{"formula": "(110)-oriented ordered Mg₀.₅Hg₀.₅Se surface", "sg": "I4̄2d", "case": "10.6 Å thick layer", "xc": "HSE12", "calculated direct gap E_g,dir [eV]": 2.511}
{"formula": "ordered GeSe₀.₅Te₀.₅", "sg": "P2₁/m", "case": "two-dimensional crystal, 2-layer stack", "xc": "HSE06 hybrid DFT", "remark": "doubtful: the cells may differ in a second way, such as a distortion that only some of them made, so their differences needn't come from the stated change", "calculated direct gap E_g,dir [eV]": 0.739}
{"formula": "alpha-silver metavanadate", "sg": "C2/c", "xc": "HSE06 hybrid DFT", "calculated direct gap E_g,dir [eV]": 3.353}
{"formula": "ZrSSe", "sg": "Pmn2₁", "xc": "HSE06+D3", "calculated direct gap E_g,dir [eV]": 1.525}
{"formula": "RuP3", "sg": "P-1", "xc": "HSE06 hybrid DFT", "calculated direct gap E_g,dir [eV]": 2.089}
{"formula": "TlLi₂AsS₄", "sg": "I4̄2m", "xc": "HSE06 hybrid DFT", "calculated direct gap E_g,dir [eV]": 2.447, "hole eff. mass (directional harmonic avg.) [m₀]": 0.707}
{"formula": "(100)-oriented NbCs₂SeCl₅ surface", "sg": "I4mm", "case": "3.6 Å thick layer", "xc": "HSE06 hybrid DFT", "calculated direct gap E_g,dir [eV]": 2.961}
{"formula": "KCuTe", "case": "(11-20) film, about 11 Å thick (on the ordered crystal's own axes), with Na for the outermost K", "xc": "HISS", "calculated direct gap E_g,dir [eV]": 2.475}
{"formula": "Pb3CdS2Se2", "sg": "R-3m", "xc": "HSE06 hybrid DFT", "calculated direct gap E_g,dir [eV]": 1.081}
{"formula": "Al₂In₃As₃Sb₂", "sg": "Imm2", "xc": "r2SCAN+D3(BJ)-ATM", "calculated direct gap E_g,dir [eV]": 0.653}
{"formula": "(112̄0)-oriented GaBiO₃ surface", "sg": "R3̄", "case": "7.8 Å thick layer", "xc": "HISS", "calculated direct gap E_g,dir [eV]": 4.641}
{"formula": "(100)-oriented ordered ZnS₀.₈Te₀.₂ surface", "sg": "I4̄", "case": "13.0 Å thick layer", "xc": "HSE06 hybrid DFT", "calculated direct gap E_g,dir [eV]": 2.666}
{"formula": "(110)-oriented LaOH surface", "sg": "F4̄3m", "case": "11.9 Å thick layer", "xc": "HSE12s", "calculated direct gap E_g,dir [eV]": 4.426}
{"formula": "ZrO2", "sg": "C2/m", "case": "(010) surface, 16.3 Å film", "xc": "HSE06 hybrid DFT", "calculated direct gap E_g,dir [eV]": 5.388, "measured": "bulk ZrO2 (monoclinic, P21/c): smallest direct gap 5.3 eV (electron energy loss spectroscopy)"}
{"formula": "CdSnO2", "sg": "P21/m", "case": "(110) surface, 8.3 Å film", "xc": "r2SCAN meta-GGA", "calculated direct gap E_g,dir [eV]": 1.603}
{"formula": "scheelite-type ScVO4", "sg": "I41/a", "case": "(101) surface, 8.8 Å film", "xc": "HSE06 hybrid DFT", "calculated direct gap E_g,dir [eV]": 4.493, "measured": "bulk ScVO4 (I41/amd): optical gap 3.49 eV (77 K, lowest band of the luminescence excitation spectrum)"}
{"formula": "Al2SbBi", "sg": "I-42d", "case": "(110) surface, 17.7 Å film", "xc": "HSE06 hybrid DFT", "calculated direct gap E_g,dir [eV]": 1.490}
{"formula": "InAgP₂Se₆", "sg": "P3̄1c", "case": "two-dimensional crystal, 1 ML", "xc": "HSE06+D3", "calculated direct gap E_g,dir [eV]": 2.180}
{"formula": "BaAgBiSe3", "sg": "P21/m", "case": "(010) surface, 4.3 Å film", "xc": "SCAN+rVV10", "calculated direct gap E_g,dir [eV]": 1.902}
{"formula": "lanthana (La₂O₃)", "sg": "R3̄c", "case": "(0001) slab, 10.3 Å thick layer", "xc": "r2SCAN+D4", "calculated direct gap E_g,dir [eV]": 2.331, "measured": "La2O3 (C-form, Ia-3): optical gap 5.6 eV (film, onset of strong absorption, UV absorption edge)"}
{"formula": "SbSeCl", "sg": "P21/m", "case": "sheet, 3 layers", "xc": "HSE12s", "calculated direct gap E_g,dir [eV]": 1.686}
{"formula": "(100)-oriented Zn₂SnCdTe₄ surface", "sg": "I4̄", "case": "13.0 Å thick layer", "xc": "DFT (PBEsol)", "remark": "doubtful: the cells may differ in a second way, such as a distortion that only some of them made, so their differences needn't come from the stated change", "calculated direct gap E_g,dir [eV]": 0.802}
{"formula": "(010)-oriented GaInAsSb surface", "sg": "Cm", "case": "4.3 Å thick layer", "xc": "HSE06 hybrid DFT", "calculated direct gap E_g,dir [eV]": 2.096}
{"formula": "IrAsTe", "case": "(010) thin film, approximately 12 Å thick", "xc": "GW (G0W0@PBE)", "calculated direct gap E_g,dir [eV]": 1.129}
{"formula": "MoWS₂Se₂", "sg": "C2/m", "case": "two-dimensional crystal, 3-layer stack", "xc": "HSEsol", "calculated direct gap E_g,dir [eV]": 2.081, "measured": "MoWS2Se2 (alloy, P63/mmc): optical gap 1.74 eV (nanostructure, UV-Vis absorbance)"}
{"formula": "MgBe2S3", "sg": "Cc", "case": "(010) surface, 5.5 Å film", "xc": "GW (G0W0@PBEsol)", "calculated direct gap E_g,dir [eV]": 5.081}
{"formula": "MgPb4S2Se3", "sg": "R3m", "xc": "DFT-LDA", "calculated direct gap E_g,dir [eV]": 0.381}
{"formula": "Na2MgSnSe4", "sg": "I-4", "case": "(100) surface, 10.3 Å film", "xc": "HSE06 hybrid DFT", "calculated direct gap E_g,dir [eV]": 2.700}
{"formula": "HBiSe₂O₆", "sg": "Cc", "xc": "HSE06+D3", "calculated direct gap E_g,dir [eV]": 5.136}
{"formula": "(100)-oriented Bi₂CdBa₂ surface", "sg": "Cmc2₁", "case": "10.0 Å thick layer", "xc": "HSEsol", "calculated direct gap E_g,dir [eV]": 0.786}
{"formula": "(112̄0)-oriented IrKS₂ surface", "sg": "R3m", "case": "9.2 Å thick layer", "xc": "HSE06 hybrid DFT", "calculated direct gap E_g,dir [eV]": 1.271}
{"formula": "MgCd2Se3", "sg": "C2/m", "case": "(100) surface, 11.8 Å film", "xc": "DFT (PBEsol)", "calculated direct gap E_g,dir [eV]": 0.555}